First-principles data

formula  space group  system  observed  method  remark  result
InO3Sc  R32  biaxial ε_∥ = -1%, (0001) plane  -  PBE  -  E(ε) − E(0) 2.752 meV atom⁻¹; mean in-plane normal stress in the tension-positive convention -3.158 GPa
PbSnSSe  Pm  -1% biaxial strain in the (001) plane  -  rev-vdW-DF2  -  harmonic mean of the directional hole effective masses 0.358 m_0; E(ε) − E(0) 1.544 meV atom⁻¹; mean in-plane normal stress in the tension-positive convention -0.895 GPa
AuAg9In2  Cmmm  -  -  r2SCAN  -  mean atomic volume 18.0 Å^3/atom
D023 Al3Hf  I4/mmm  -  formation enthalpy -148 kJ/mol, or -0.384 eV per atom (give or take 0.021, at 300 K, by direct drop calorimetry)  PBEsol  -  formation energy -0.41 eV atom⁻¹
RuNiSi4  R-3m  at 10 GPa  -  PBEsol  -  mean atomic volume 13.2 Å^3/atom
GeS2Se2Sn  P3m1  -  -  rev-vdW-DF2  -  formation energy -0.29 eV atom⁻¹
NaFeO2  C2/m  -1% biaxial strain in the (100) plane  unstrained NaFeO2 (R-3m): saturation moment per atom 1.25 μB (in a saturating field, pulsed-field magnetization to 25 T)  PBE  -  net magnetic moment μ 0.00 μB per atom
beta-BeO  -  -  -  GLLB-SC  -  harmonic mean of the directional hole effective masses 1.262 m_0
InO3Ti  R3c  -  -  SevenNet-l3i5 (machine-learned potential)  -  compression modulus 88 GPa
NbS2Se2W  P-6m2  under 2 GPa  -  PBE+D3(BJ)  -  density of states N(E) averaged over approximately E_F ± 0.2 eV 0.486 states/eV per atom
ordered Si1.25Ge1.75N4  P1  -  -  GLLB-SC  -  conduction-band effective mass 0.36 m_0
PbSn  R-3m  starting from the CuPt-type structure  -  WC  -  formation energy 0.02 eV atom⁻¹
W4Ag3  Fmm2  -  -  SevenNet-l3i5 (machine-learned potential)  -  lowest q = 0 optical phonon frequency ν_opt (minus sign if imaginary) -48.60 cm^-1
Ge2Sb2S5  Cm  -0.8% uniaxial strain along [001]  -  r2SCAN  -  mean atomic volume 23.9 Å^3/atom
BN  P-6m2  -  -  optB88-vdW  -  C33 40.39 GPa; C44 5.97 GPa
AsCoNiP  Pmm2  -  -  WC  doubtful: it includes the strain energy of another functional's geometry  formation energy -0.40 eV atom⁻¹
ordered PdTe0.5Se1.5  P21  +1% strain applied along the [001] axis  -  PBE  -  calculated energy gap 0.00 eV
CGeInNb  R3m  -  -  LDA  -  density of states N(E) averaged over approximately E_F ± 0.2 eV 0.452 states/eV per atom; average Fermi velocity 5.653 10⁵ m/s
Pb2W  P6422  with the lattice vectors of WSn2  -  PBE  -  compression modulus 177 GPa
K2ClBr  R-3m  -  -  PBEsol  -  mean atomic volume 32.8 Å^3/atom
AlCuP4Sn2  I-4  -  -  PBEsol  -  mass per unit volume 4.294 g/cc; avg. NN distance r_NN 2.347 Å; a-axis length 5.582 Å; unit cell dimension c 11.22 Å; average distance from the Al site to its 4 nearest neighbors 2.383 Å
ordered Ge0.75Si0.25  P3m1  -  -  HSEsol  -  calculated energy gap 0.60 eV
ordered MoSe1.5Te0.5  P3m1  +1% biaxial (0001) strain at constant perpendicular cell length  -  r2SCAN  -  harmonic mean of the directional hole effective masses 0.992 m_0
AgNa3S2  Ibam  +1% biaxial (001) strain at constant perpendicular cell length  -  RPBE  -  calculated lowest direct bandgap 2.438 eV